First-principles data

PET-OMAD-S (machine-learned potential) gives beta-AgMgSb (P4/nmm) a volume of 21.5 Å³/atom. Experimentally, AgMgSb (I-4c2) has a volume of 22.27 Å³/atom (diffraction).